[r2SCAN+rVV10] CrB-type HfNi: E_form = -0.50 eV per atom [experiment: formation enthalpy = -96.6 kJ/mol (298 K, direct synthesis calorimetry)]
[r2SCAN+SOC] WAu2Ag (P4/mmm): E_form = 0.23 eV per atom
[r2SCAN+SOC] C2InSnV4 (P-6m2): E_form = -0.43 eV per atom
[PET-OMat-S (machine-learned potential)] CY3 (Immm): E_form = -0.21 eV per atom
[DFT-LDA] BaMnSbSn (Cmcm) (remark: doubtful: it includes the strain energy of another functional's geometry): E_form = -0.22 eV per atom
[BEEF-vdW] CTiW (Pmn21): E_form = -0.48 eV per atom
[DFT (PBEsol)] InGaAsSb (P-4m2): E_form = -0.13 eV per atom
[mBEEF] AsLaOPt (P4/nmm): E_form = -2.10 eV per atom
[PET-OMat-S (machine-learned potential)] MgPb3SnTe5 (R3m): E_form = -0.46 eV per atom
[WC] Mo2VN3 (Amm2) (remark: doubtful: it includes the strain energy of another functional's geometry): E_form = -1.02 eV per atom
[SG4] Cu2RhTi (P4/mmm): E_form = -0.29 eV per atom
[HSE06+D3(BJ)] Se4Te2TiZr2 (C2/m): E_form = -1.26 eV per atom